CaCu$_2$Si$_2$ in I4/mmm by DFT-LDA => lattice constant a 3.973 Å, length of lattice vector c 9.716 Å, density 4.835 g/cm3, average nearest-neighbor distance 2.488 Å, minimum first-shell coordination distance d$_{min}$ of Ca 3.045 Å, longest Ca bond length in the first coordination shell 3.138 Å [experiment: a = 4.04, c = 10 Å (ThCr2Si2 type)]
AuCuV$_2$Se$_4$ in P-6m2 by DFT (PBEsol) => DOS near E$_F$ (about ±0.2 eV) 0.512 states/eV per atom
Ruddlesden–Popper Ba$_3$Sn$_2$O$_7$ by SevenNet-0 (machine-learned potential) => frequency of the lowest Γ-point optical mode (negative values denote imaginary frequencies) 65.94 cm⁻¹
Mo in Im-3m by AM05 => volume 15 Å³ per atom [experiment: volume 15.58 Å³/atom (diffraction)]
B20 CoSi in P2$_1$3 by DFT (PBE) => lattice constant a 4.441 Å, density 6.599 g/cm3, average nearest-neighbor distance 2.323 Å [experiment: a = 4.433 Å (single crystal, X-ray diffraction), density 6.6 g/cm³ (cubic)]
HfSiC$_2$ in P6$_3$mc by DFT (PBE) (remark: doubtful) => static dielectric constant κ 18
SrHfO$_2$F$_2$ in R3m by WC => calculated minimum direct band gap 4.617 eV
ZrTiSi$_2$ in P2$_1$/m, ε$_{biax}$ = +1% in the (100) plane, all other strains zero by DFT (PBE) => average nearest-neighbor distance 2.566 Å, minimum first-shell coordination distance d$_{min}$ of Ti 2.634 Å, longest Ti bond length in the first coordination shell 2.875 Å
Hf$_3$Cr$_2$Ga$_6$ in Pmmn by DFT (PBE) => formation energy -0.3 eV per atom
Mg$_2$Pt$_3$O$_8$ in R-3m by DFT (PBEsol) => volume 12 Å³ per atom
La$_3$ScO$_6$ in Cm by r2SCAN meta-GGA (remark: doubtful) => hole conductivity effective mass (directional harmonic mean) 2.083 m0
rutile HfO$_2$ by DFT (PBE) (remark: doubtful: it includes the strain energy of another functional's geometry) => total-energy difference E − E_Pca21 -5.05 meV/atom
Ni in Fm-3m by DFT (PBE) => incompressibility 197 GPa [experiment: bulk modulus 180 GPa (fcc)]
W$_2$MoReS$_8$ in P-6m2, [1-100]–[0001] shear strain: +4.5% by DFT-LDA => net spin moment 0.0 μB/atom
InGaS$_2$, free-standing 2D crystal by DFT-LDA (remark: doubtful) => CBM depth below vacuum 4.6 eV
Sc4InGaN6 in Pm by PW91 => m$_e$* 0.44 m0